Q: What does SevenNet-0 (machine-learned potential) give for AgCl2Cu [P3m1, trigonal]?
A: The volume per atom is 23 A^3/atom.

Task: estimate the SevenNet-0 (machine-learned potential) result for Ni on a lattice site (Ni_Co) (16-fold site) in cobalt metal (Co) [Fd-3m, cubic] (1 in 24).
Answer: substitutional energy 0.2 eV

Q: What does DFT-r2SCAN give for the (110) surface of LiAsSe2 [C2/m] (16.2 Å film)?
A: The VBM depth below vacuum is 5.1 eV.

Task: estimate the DFT-PBE result for TaW3 (0001) [R-3m, rhombohedral] (4.6 Å film).
Answer: surface energy σ 3.4 J/m²

Q: What does DFT-r2SCAN give for zinc-blende AlAs [F-43m]?
A: The volume per atom is 23 A^3/atom.
In experiments on it, the volume is 22.67 Å³/atom (diffraction).

Task: estimate the DFT-PBE result for Pb4SSeTe2 [R3m].
Answer: K_0 44 GPa

Q: What does DFT-PBEsol give for the (100) surface of In2BP2As [I-4m2] (7.6 Å film)?
A: The density of states N(E) averaged over approximately E_F ± 0.2 eV is 0.196 states/eV per atom.

Q: What does DFT (LDA) give for Sb-site Ge (Ge_Sb) in S4SbV [P-6m2, hexagonal] (1 in 4) (remark: doubtful: it includes the strain energy of another functional's geometry)?
A: The substitutional energy is -0.7 eV.

Q: What does PBEsol0 give for GeO4Si [C2, monoclinic]?
A: The theoretical largest energy gap near the Fermi level is 6.850 eV and the theoretical energy gap between occupied and unoccupied states is 6.850 eV.

Q: What does DFT-PBEsol give for Al2C2TiW3 (11-20) [P3m1, trigonal] (4.5 Å film)?
A: The average nearest-neighbor distance ⟨d_NN⟩ is 2.195 angstrom, the slab thickness between the outermost nuclei is 3.264 angstrom and the shortest interatomic distance is 1.984 angstrom.

Task: estimate the DFT-PBE result for neutral antisite Ta on the Sc sublattice (Ta_Sc) in scandium orthotantalate (ScTaO4) [I4_1md, tetragonal] (36-atom cell, from the pure elements).
Answer: formation enthalpy 4.0 eV

Task: estimate the SCAN result for AsH8Na2O10P [Pm, monoclinic] (remark: doubtful: it includes the strain energy of another functional's geometry).
Answer: alloy formation enthalpy from the P21/m parent compounds NaH4AsO5 and NaH4PO5 0.509 meV/atom

Q: What does DFT (LDA) give for γ-CuTi-type AgZr (001) (19.6 Å film)?
A: The density of states N(E) averaged over approximately E_F ± 0.2 eV is 0.883 states/eV per atom.

Q: What does PBEsol+D3(BJ) give for a sheet of BiSbSe2Te [R3m] (2 layers)?
A: The conduction band minimum below the vacuum level is 4.9 eV.

Q: What does DFT-HSE06 give for a 2D sheet of tungsten(IV) sulfide (WS2) [P6_3/mmc, hexagonal] (1 layer)?
A: The theoretical band gap is 2.4 eV.
When WS2 (monolayer, P63/mmc) is measured, the optical gap is 1.97 eV (monolayer, photoluminescence).

Q: What does BLYP give for Al2CoNi4Si3 [Amm2, orthorhombic] (remark: doubtful: it includes the strain energy of another functional's geometry)?
A: The ΔE_f is -0.3 eV per atom.

Q: What does EAM (force field) give for AgCu3Ni2 [Amm2, orthorhombic]?
A: The volume per atom is 13 A^3/atom.

Task: estimate the DFT-PBE result for Al2As2GaP [Imm2, orthorhombic].
Answer: volume per atom 23 A^3/atom

Task: estimate the MACE-MPA-0+D3(BJ) (machine-learned potential) result for a neutral O vacancy (site 2 of 2) in PbSnO3 [Cmcm] (30-atom cell, from the pure elements).
Answer: formation enthalpy 3.8 eV

Task: estimate the DFT (LDA) result for Se-site Bi (Bi_Se) (site 2 of 3) in Ga3InSe3Te [P3m1, trigonal] (8.33% Bi) (remark: doubtful).
Answer: M_tot per cell 0.347 Bohr magnetons and highest spin moment of any atom 0.055 Bohr magnetons

Task: estimate the HSE06@PBE result for wurtzite aluminum monophosphide (10-10) (10.0 Å film).
Answer: theoretical band gap 2.6 eV
As measured, bulk AlP (F-43m) has a band gap of 2.45 eV (300 K, indirect).

Q: What does DFT-PBE give for Ge2TiV (100) [Imm2, orthorhombic] (6.4 Å film)?
A: The E_vac − E_F is 3.9 eV.

Task: estimate the DFT-PBE result for Cl5K4Na (100) [C2/m, monoclinic] (12.8 Å film).
Answer: average nearest-neighbor distance ⟨d_NN⟩ 2.968 angstrom, slab thickness between the outermost nuclei 12.41 angstrom and shortest interatomic distance 2.867 angstrom

Q: What does HSE06@PBE give for a 2D sheet of orthorhombic thallium monoiodide (1 layer)?
A: The conduction band minimum below the vacuum level is 2.3 eV.
As measured, TlI (Cmcm) has an electron affinity of 3 eV.

Q: What does LDA+U give for the (001) surface of tetragonal scheelite BiVO4 [I41/a] (5.8 Å film)?
A: The VBM depth below vacuum is 7.3 eV.

Task: estimate the DFT-PBEsol result for the (001) surface of ThSb [Fm-3m] (18.9 Å film).
Answer: density of states N(E) averaged over approximately E_F ± 0.2 eV 0.790 states/eV per atom

Task: estimate the DFT-PBE result for GeSn7 [P-43m, cubic].
Answer: density of states N(E) averaged over approximately E_F ± 0.4 eV 0.120 states/eV per atom, Hill shear modulus 21.18 GPa, E_VRH 53.52 GPa, enthalpy of mixing ΔH_mix with respect to pure Fd-3m tin and Fd-3m germanium 21.30 meV/atom, Hill-averaged Poisson ratio 0.263 and theoretical Vickers hardness (H_v, empirical model) 3.199 GPa

Q: What does DFT-PBE give for C substituting for N in Ge3N4 [I-43d] (1 in 16)?
A: The theoretical largest energy gap near the Fermi level is 0.824 eV and the theoretical energy gap between occupied and unoccupied states is 0.824 eV.

Task: estimate the r²SCAN+D3(BJ) result for the neutral Hf vacancy (V_Hf) in Hf2S6Ti [C2/m, monoclinic] (27-atom cell) (remark: doubtful: the moment doesn't fit the electron count, so bands are partly filled on this k-mesh).
Answer: M_tot per cell 2.58 Bohr magnetons and highest spin moment of any atom 0.395 Bohr magnetons

Q: What does DFT-PBEsol give for the (001) surface of α-cristobalite SiO2 [P43212] (7.0 Å film)?
A: The VBM depth below vacuum is 8.1 eV.
Experiment gives SiO2 (amorphous) an ionisation energy of 9.4 eV.

Q: What does r²SCAN+D3(BJ) give for a neutral Sn-on-Ti antisite in TiSnSe2Te2 [Pm] (24-atom cell)?
A: The mean outward displacement of first-shell atoms from the defect site is 0.138 angstrom and the maximum host-atom displacement is 0.208 angstrom.

Task: estimate the HSEsol result for the (001) surface of diamond cubic Si [Fd-3m] (13.7 Å film, hydrogen-capped).
Answer: conduction band minimum below the vacuum level 3.7 eV